Computed values

Au3Ge (#221); GGA-PBEsol; lowest optical phonon at the zone centre (negative if imaginary) 49.61 cm⁻¹
Ti2N2S (#139), lattice fixed to that of Hf2N2S; r²SCAN; theoretical smallest direct gap 0.405 eV
W6AlGe (Pm-3); r²SCAN; density 16.31 g/cm³; mean distance to the nearest neighbour 2.553 Å; lattice constant a 4.966 Å; mean distance from the W site to its 14 nearest neighbours 2.885 Å
CdBeSSe (#8); DD-RSH-CAM; theoretical band gap 2.87 eV
Pd7Au (#225); r2SCAN+SOC; volume 15.2 Å³/atom
2H-VSe2; r2SCAN+D3(BJ) (remark: without LO-TO splitting); highest zone-center phonon frequency 359 cm-1
W2SSe3 (#164); DFT-LDA; volume 18.9 Å³/atom
Cd5Se4Te (#166); HSE; volume 24.0 Å³/atom
In2AlP2N (#8); GGA-PBEsol; formation energy -0.29 eV/atom
TiO2-II (Pbcn); GGA-PBEsol; volume 10.2 Å³/atom; vs lab value: TiO2 (P42/mnm): volume = 10.41 Å³/atom (diffraction)
PdNi5 (#187); GGA-PBEsol; volume 11.3 Å³/atom
CoNiGe4 (#166), at 7.5 GPa; AM05; density of states within about 0.2 eV of the Fermi level 0.299 states/eV per atom
AgVGe (#129); r²SCAN; formation energy 0.10 eV/atom
FeCo3B2 (#42); WC (remark: doubtful: it includes the strain energy of another functional's geometry); energy of mixing from Fe2B and Co2B in the I4/mcm structure 1.366 meV/atom
Ag5Cu3 (#123), uniaxial strain ∥ [110]: -0.75%; r²SCAN; lowest optical phonon at the zone centre (negative if imaginary) 48.52 cm⁻¹
Sc2BiSbSe4Te2 (#8); rVV10; lowest optical phonon at the zone centre (negative if imaginary) 44.57 cm⁻¹